We ran vdW-DF-cx on a 2D sheet of NbWS4 (#8) (1-layer slab) and found that its mean density of states in a window of roughly ±0.2 eV centred on E_F is 0.460 states/eV per atom.
When TiVSi4 (#22) is calculated with LDA, the formation enthalpy is -0.57 eV/atom.
We ran PBE+D3 on the (11-20) surface of Al2NP (#156) (3.5 Å thick film) and found that its computed energy gap is 2.63 eV.
We ran LDA on Se_i^{×} in 1T-titanium(IV) selenide (27-atom supercell, Ti-rich conditions) (remark: doubtful: it includes the strain energy of another functional's geometry) and found that its defect formation enthalpy ΔH_f is 3.94 eV.
When ordered Hf0.5Zr0.5N (#187) is calculated with GGA-PBE (remark: doubtful: it includes the strain energy of another functional's geometry), the formation enthalpy is -1.83 eV/atom.
We ran PET-OMat-S+D3(BJ) (machine-learned potential) on ordered AgAl0.5Ga0.5SeTe (#5) and found that its average volume per atom is 27.2 Å³ per atom.
When Bi2InSbTe6 (#6) is calculated with PET-OMat-S+D3(BJ) (machine-learned potential), the formation enthalpy is -0.21 eV/atom.
We ran LDA on a neutral Al interstitial in AuAlC2N4 (C2/m) (24-atom cell) (remark: doubtful) and found that its total magnetic moment per cell is 0.004 μB and its maximum local spin moment is 0.001 μB.
We ran GGA-PBE on the (11-20) surface of wurtzite Si0.5Ge0.5 (#186) (5.9-Å-thick slab passivated with hydrogen) and found that its computed energy gap is 2.18 eV. Experimentally, Si0.5Ge0.5 (alloy, amorphous) has an optical gap of 1.45 eV (film, hydrogenated a-Si,Ge:H, about 50 at.% Ge, glow discharge, Tauc plot).
When LaPd2Sb2 (#129) is calculated with r2SCAN+rVV10, the mean density of states in a window of roughly ±0.2 eV centred on E_F is 0.359 states/eV per atom.
We ran GGA-PBE on Cr3Si-type trimolybdenum silicide and found that its mean density of states in a window of roughly ±0.4 eV centred on E_F is 0.451 states/eV per atom.
We ran PBE+D3(BJ) on a neutral Te vacancy in TaMoS3Te (P3m1) (24-atom cell, from the pure elements) and found that its defect formation enthalpy ΔH_f is 2.33 eV.
When rutile (titanium(IV) oxide) is calculated with GGA-PBEsol, the unit-cell edge length a is 4.594 Å and the c-axis lattice parameter is 2.940 Å. In the lab, it shows a = 4.594, c = 2.959 Å (rutile).
When a neutral Hf vacancy in HfMoN2 (P-6m2) (32-atom cell, from the pure elements) is calculated with GGA-PBEsol, the defect formation enthalpy ΔH_f is 3.50 eV.
When Se_Sb^{×} (site 3 of 3) in InSb3Se3Te3 (#1) (supercell size: 30 atoms) is calculated with PBE+D3(BJ), the average outward movement of the atoms coordinating the defect site is 0.054 Å and the largest displacement magnitude among host-lattice atoms is 0.274 Å.
When a 2D sheet of anhydrous magnesium chloride (MgCl2) (#51) (3 layers thick) is calculated with rev-vdW-DF2, the electron effective mass m* is 0.36 mₑ.